First-principles data

| Formula | Space group | Functional | Remark | Calculated band gap [eV] | experimental value |
|---|---|---|---|---|---|
| Cs$_2$AuF | Pmmm | G0W0 with spin-orbit coupling | - | 2.80 | - |
| SrPb2As2 | P-3m1 | HSE06 hybrid DFT | - | 0.22 | - |
| NdAl₂Ge₂ | P3̄m1, No. 164 | r2SCAN meta-GGA | 4f levels left out | 0.00 | - |
| CuZn$_2$AlS$_4$ | I$\bar{4}$2m | HSE06 hybrid DFT | - | 3.09 | - |
| 4H-GaSe | - | HSE06 hybrid DFT | - | 1.87 | GaSe (P63mc): band gap 2.3 eV (film, 3 layers, 77 K, scanning tunnelling spectroscopy) |
| InAsO$_4$ | I$\bar{4}$ | r2SCAN meta-GGA | - | 3.54 | - |
| Zn$_4$TiSnO$_8$ | Pmc2$_1$ | HSE06 hybrid DFT | - | 3.37 | - |
| ordered BaSn$_{0.5}$Ge$_{0.5}$O$_3$ | Fm$\bar{3}$m | DD-r2SCANH with spin-orbit coupling | - | 2.59 | - |
| Na$_2$WO$_4$ | C2/c | HSE06 hybrid DFT | - | 5.48 | - |
| ordered LiMg$_{0.5}$Zn$_{0.5}$Sb | I$\bar{4}$2d | HSE06 hybrid DFT | - | 1.53 | - |
| Pt$_2$Cu$_2$Ga | I4/mmm | r2SCAN meta-GGA | - | 0.00 | - |
| LiBe$_2$GaS$_4$ | I$\bar{4}$2m | HSE06 hybrid DFT | - | 4.27 | - |